{"formula": "distrontium stannate (Sr₂SnO₄)", "sg": "P2₁/m", "xc": "HSE06", "computed smallest direct gap [eV]": 4.117, "experiment": "Sr2SnO4 (Cmce): optical gap 4.6 eV (roughly, at an unstated temperature, by optical absorption)"}
{"formula": "MgHfZn", "sg": "I4mm", "xc": "HSE06", "compression modulus [GPa]": 72}
{"formula": "elemental manganese (Mn)", "sg": "Fm3̄m", "xc": "N12-SX", "computed electronic band gap [eV]": 0.00, "experiment": "Mn (P4132): band gap 0 eV (a metal, no gap)"}
{"formula": "CdSn₂I₆", "sg": "C2/m", "case": "+1% uniaxial strain along [100]", "xc": "rVV10", "V/N [Å³ per atom]": 40.1}
{"formula": "Ti3Ga", "sg": "P63/mmc", "case": "on the lattice of Ti3Sn", "xc": "r2SCAN", "mean density of states in a window of roughly ±0.2 eV centred on EF [states/eV per atom]": 0.858}
{"formula": "BaSr₂Al₄O₉", "sg": "R3̄m", "xc": "MACE-MPA-0+D3(BJ) (machine-learned potential)", "E_f [eV atom⁻¹]": -3.09}
{"formula": "Mn2InGe", "sg": "I4mm", "xc": "HSE06", "remark": "doubtful: it relaxed to a cell whose proportions differ from the given one's by over 8%", "total magnetic moment per atom [μB per atom]": 2.04}
{"formula": "LuNbN2", "sg": "P63/mmc", "xc": "r2SCAN", "V/N [Å³ per atom]": 11.6}
{"formula": "Zr₂Cu₂GaAl", "sg": "P6̄m2", "case": "on the lattice of Zr2Pt2GaAl", "xc": "LDA", "mean density of states in a window of roughly ±0.2 eV centred on EF [states/eV per atom]": 0.739}
{"formula": "NaHClBr", "sg": "Cm", "case": "-0.75% biaxial strain in the (100) plane", "xc": "r2SCAN", "lowest optical phonon frequency at Γ (imaginary shown as negative) [cm^-1]": 71.79, "one-third of the trace of the high-frequency dielectric tensor": 2.441, "long-wavelength index of refraction (isotropic average)": 1.562}
{"formula": "HfGa₅", "sg": "Cmmm", "case": "on the lattice of HfAl5", "xc": "PBEsol", "lowest optical phonon frequency at Γ (imaginary shown as negative) [cm^-1]": 56.48}
{"formula": "Cu2HgSnSTe2Se", "sg": "Cm", "xc": "r2SCAN+rVV10", "E_f [eV atom⁻¹]": -0.24}
{"formula": "ScGaAl₂N₄", "sg": "Cmmm", "case": "+2.4% uniaxial strain along [100]", "xc": "r2SCAN", "maximum first-shell bond length around gallium [Å]": 2.114, "mean lateral strain ε_lat [%]": -0.480}
{"formula": "CsRbNa₂Se₂", "sg": "P4mm", "xc": "TASK", "hole eff. mass (directional harmonic avg.) [mₑ]": 1.462}
{"formula": "half-Heusler LiCdSb", "xc": "r2SCAN", "a-axis lattice constant [Å]": 6.683, "theoretical density [g/cm3]": 5.366, "average nearest-neighbor distance ⟨dNN⟩ [Å]": 2.894}
{"formula": "ZnGa4P4S", "sg": "R3m", "case": "+0.5% biaxial strain in the (11-20) plane", "xc": "r2SCAN", "E_strain [meV per atom]": 0.585, "average of the two in-plane principal stresses (tension taken as positive) [GPa]": 0.924}
{"formula": "Hf₂H₄Se₃S", "sg": "Cm", "xc": "TASK", "remark": "doubtful", "hole eff. mass (directional harmonic avg.) [mₑ]": 0.361}
{"formula": "CaZnAsF", "sg": "P4/nmm", "xc": "PBEsol+D3(BJ)", "remark": "doubtful: it includes the strain energy of another functional's geometry", "E_f [eV atom⁻¹]": -1.89}
{"formula": "InGa3P3Sb", "sg": "R3m", "case": "+0.5% biaxial strain in the (0001) plane", "xc": "r2SCAN", "E_strain [meV per atom]": 0.564, "average of the two in-plane principal stresses (tension taken as positive) [GPa]": 0.758}
{"formula": "Na₂YBiTe₃Se", "sg": "Pm", "case": "-1% biaxial strain in the (010) plane", "xc": "PBEsol", "static dielectric constant ε0": 21.8}
{"formula": "In₄NAs₃", "sg": "Cm", "xc": "PET-OMAD-S (machine-learned potential)", "E_f [eV atom⁻¹]": -0.05}
{"formula": "Li2PdGa", "sg": "F-43m", "xc": "rSCAN", "mean density of states in a window of roughly ±0.2 eV centred on EF [states/eV per atom]": 0.345, "Fermi-surface average of vF [10⁵ m/s]": 9.038}
{"formula": "CaGeIn₄O₈", "sg": "R3m", "xc": "TM", "remark": "doubtful: it includes the strain energy of another functional's geometry", "E_f [eV atom⁻¹]": -1.81}
{"formula": "YGaSe₃", "sg": "P3m1", "xc": "rev-vdW-DF2", "remark": "without LO-TO splitting", "highest phonon wavenumber at q = 0 (without LO–TO splitting) [cm^-1]": 277}
{"formula": "SiHF3", "sg": "Cmc21", "case": "at 6 GPa", "xc": "vdW-DF-cx", "V/N [Å³ per atom]": 10.2}
{"formula": "γ-iron disilicide", "case": "+0.5% biaxial strain in the (111) plane", "xc": "r2SCAN", "lowest optical phonon frequency at Γ (imaginary shown as negative) [cm^-1]": 304.4}
{"formula": "AgAlSnS4", "sg": "I-4", "xc": "PBEsol", "remark": "without LO-TO splitting", "highest phonon wavenumber at q = 0 (without LO–TO splitting) [cm^-1]": 440}
{"formula": "GaSF", "sg": "P3m1", "xc": "TM", "computed electronic band gap [eV]": 3.44}
{"formula": "CuNiSb", "sg": "F-43m", "xc": "PBEsol", "V/N [Å³ per atom]": 15.8}
{"formula": "CsI₂", "sg": "C2/m", "case": "+4.5% shear strain between [010] and [100]", "xc": "PBEsol", "static dielectric constant ε0": 10.9}
{"formula": "SrAg2GaGe", "sg": "I4mm", "xc": "PBEsol", "compression modulus [GPa]": 69}
{"formula": "CuNb₂S₆", "sg": "P1̄", "xc": "PBEsol", "computed electronic band gap [eV]": 0.00}